| compound | space group | system | measured | functional | calculated band gap [eV] |
|---|---|---|---|---|---|
| CsY2TlTe4 | P-6m2 | +2.4% biaxial strain in the (0001) plane | - | HSE12 | 1.98 |
| Sr2NbO4 | #139 | - | - | rev-vdW-DF2 | 0.00 |
| Mg2Al2CdS6 | #12 | - | - | BEEF-vdW | 1.96 |
| C12Cl8N4S2 | #12 | - | - | r2SCAN+rVV10 | 0.17 |
| ordered Hf0.75Zr0.25O2 | #115 | (110)-plane biaxial strain: -3%, cell clamped out of plane | - | HSE06@PBE | 6.13 |
| MgAuZn2Ge | #107 | - | - | HSE06 hybrid DFT | 0.00 |
| Ga2SiGeO6 | #157 | at 6 GPa | - | mBEEF | 4.03 |
| La3Cu3Sb4 | I-43d | at 4 GPa | - | DFT (PBEsol) | 0.20 |
| RuO4 | C2/c | - | - | HSE06+D3 | 3.88 |
| ordered HgS0.5Te0.5 | #160 | - | - | HSE06 hybrid DFT | 0.00 |
| Sn2Sb2O7 | C2/m | - | - | r2SCAN meta-GGA | 0.00 |
| orthorhombic SrSnO3 | Pnma | +1.8% shear strain between [001] and [010] | unstrained SrSnO3 (Pnma): optical gap 4.1 eV (roughly, an indirect gap, at an unstated temperature) | GW (G₀W₀@r2SCAN) | 3.95 |